Computed values

Task: estimate the r²SCAN+rVV10 result for Pb₂MgS₂Se [No. 164].
Answer: cell volume per atom 24.1 Å^3/atom

Task: estimate the DFT (PBEsol) result for LiScZn₄Ge₄ [No. 99].
Answer: cell volume per atom 17.7 Å^3/atom

Q: What does PBE+D3 give for ordered In₀.₇₅Ga₀.₂₅P₀.₂₅Sb₀.₅As₀.₂₅ [No. 25] (-1% uniaxial deformation along [001])?
A: The cell volume per atom is 30.2 Å^3/atom.

Q: What does DFT (PBEsol) give for NaGaTe₂ [No. 123]?
A: The cell volume per atom is 25.8 Å^3/atom.

Q: What does GFN1-xTB (tight binding) give for SnSi7 [P-43m]?
A: The cell volume per atom is 23.0 Å^3/atom.

Q: What does SevenNet-0 (machine-learned potential) give for ZrNbN₂ [No. 51]?
A: The cell volume per atom is 11.6 Å^3/atom.

Task: estimate the PET-MAD-S 1.6 (machine-learned potential) result for wurtzite gallium antimonide.
Answer: cell volume per atom 28.9 Å^3/atom

Task: estimate the rVV10 result for GeSb₂Te₄ (GST124) [No. 160].
Answer: cell volume per atom 32.8 Å^3/atom

Q: What does PET-MAD-S 1.6 (machine-learned potential) give for Mg₂Cd₄BeSe₇ [No. 160]?
A: The cell volume per atom is 26.4 Å^3/atom.

Task: estimate the r2SCAN meta-GGA result for ordered Hf₀.₂₅Ti₀.₇₅O₂ [No. 3] (ε_biax = +3% in the (001) plane).
Answer: cell volume per atom 11.1 Å^3/atom

Q: What does PBE+D3(BJ) give for ordered Cd₀.₅Hg₀.₅Te [No. 160]?
A: The cell volume per atom is 34.9 Å^3/atom.

Task: estimate the SCAN result for In5GaAs6 [P-4m2].
Answer: cell volume per atom 27.3 Å^3/atom

Q: What does rigid-ion Morse (force field) give for ZrGeO₄ (zirconium germanate) [No. 119] (ε_biax = +4.5% in the (110) plane) (remark: doubtful: it relaxed to a cell whose proportions differ from the given one's by over 8%)?
A: The cell volume per atom is 12.9 Å^3/atom.
Experiment gives unstrained ZrGeO4 (I41/a) a volume of 10.41 Å³/atom (diffraction).

Q: What does DFT (PBEsol) give for Al₆N₅Sb [No. 156]?
A: The cell volume per atom is 12.8 Å^3/atom.

Task: estimate the SevenNet-l3i5 (machine-learned potential) result for Mg₂LaNbO₆ [No. 225].
Answer: cell volume per atom 15.9 Å^3/atom

Q: What does DFT (PBEsol) give for Al2ScInN4 [R3m]?
A: The cell volume per atom is 10.1 Å^3/atom.

Q: What does r2SCAN meta-GGA give for AgGaS₂ (AGS) [No. 38]?
A: The cell volume per atom is 19.6 Å^3/atom.
As measured, AgGaS2 (I-42d) has a volume of 21.30 Å³/atom (diffraction).

Task: estimate the DFT (PBE) result for TlPbI₂Br [No. 123].
Answer: cell volume per atom 47.8 Å^3/atom

Q: What does r2SCAN meta-GGA give for CoPdSbAs [No. 25] (ε_biax = +2.4% in the (001) plane)?
A: The cell volume per atom is 17.3 Å^3/atom.

Q: What does DFT (PBE) give for rock-salt SnSe [Fm-3m]?
A: The cell volume per atom is 27.9 Å^3/atom.
When it is measured, the volume is 27.27 Å³/atom (diffraction).

Task: estimate the DFT-LDA result for AgCuSn₂ [No. 99].
Answer: cell volume per atom 19.4 Å^3/atom

Q: What does PBE+D3(BJ) give for HfMoS₄ [No. 12]?
A: The cell volume per atom is 18.8 Å^3/atom.

Q: What does SevenNet-0+D3(BJ) (machine-learned potential) give for ordered Mg₀.₄Cd₀.₂Zn₀.₄O [No. 160] (+2% uniaxial deformation along [11-20])?
A: The cell volume per atom is 13.0 Å^3/atom.

Q: What does DFT (PBE) give for Au₇In₃Sn₂Bi₃ [No. 156] (ε_biax = -0.5% in the (0001) plane)?
A: The cell volume per atom is 25.2 Å^3/atom.